Calculated properties

TaP(100) surface [I4_1md], 8.3 Å slab | r²SCAN | computed band gap: 0.00 eV [experimental value: bulk TaP (I41md): band gap = 0 eV (metallic, no gap)]
ilmenite-type ZnTiO3 [R-3], (10-11) surface, 16.7 Å film | HSE | computed band gap: 4.65 eV [experimental value: bulk ZnTiO3 (R-3): band gap = 3.1 eV]
Ga6PAs5 [C2] | HSE | computed band gap: 1.50 eV
SrAg2GaS4(100) surface [I-42m], 6.7 Å slab | HISS | computed band gap: 0.00 eV
Ag8Ga [I4/mmm], (100) surface, 8.5 Å film | GGA-PBEsol | computed band gap: 0.00 eV
Co2Ga2Ge [P-3m1] | GGA-PBEsol | computed band gap: 0.00 eV
Ca4PbTe5(100) surface [I4/mmm], 4.5 Å slab | r²SCAN | computed band gap: 2.17 eV
Mn2NiAl3(101) surface [P4/mmm], 8.0 Å slab | HSE | computed band gap: 0.00 eV
CaAg2SiSe4(100) surface [I222], 7.0 Å slab | HSE (remark: doubtful: the cells may differ in a second way, such as a distortion that only some of them made, so their differences needn't come from the stated change) | computed band gap: 1.92 eV
GdNbO4 [C2/c] | HSE | computed band gap: 5.12 eV [experimental value: optical gap = 4.93 eV (from a fit that allows for excitons, at an unstated temperature, by diffuse reflectance, on a powder)]
Pb5HgTe6(010) surface [C2/m], 20.3 Å slab | HSE | computed band gap: 0.52 eV
Sn3CuO4 [Amm2], 2D form, 1L | HSE | computed band gap: 0.00 eV
ZrTi4Co [P4/mmm], (110) surface, 8.4 Å film | GGA-PBEsol | computed band gap: 0.00 eV
Ti3Cu2Al4 [C2/m], (001) surface, 13.5 Å film | optB88-vdW | computed band gap: 0.00 eV
MgHg2SeTe2(010) surface [Cm], 4.5 Å slab | HISS+SOC | computed band gap: 2.68 eV
La3InGe [Fmmm] | HSE | computed band gap: 0.00 eV
Ti3In, (001)-oriented film, t_film ≈ 10 Å, surface ∥ parent {10-10}_hex, Tl replacing the outermost In | DFT-LDA | computed band gap: 0.00 eV
LaYGe3 [Cmcm] | DFT-LDA | computed band gap: 0.00 eV
ScV2Ga4 [I4/mmm], (101) surface, 8.0 Å film | GGA-PBEsol | computed band gap: 0.00 eV
HfTaCN [R-3m] | HSE | computed band gap: 0.00 eV
BaZnOS [P3m1] | GGA-PBEsol | computed band gap: 2.15 eV [experimental value: BaZnOS (Cmcm): band gap = 3.9 eV (powder, diffuse reflectance)]
Ti5Ir6Zn [Immm] | HSE12s | computed band gap: 0.00 eV
Mg4ZrAg5 [P4/mmm] | HSE12s | computed band gap: 0.00 eV
TiNbRu2 [P4/mmm] | HSE | computed band gap: 0.00 eV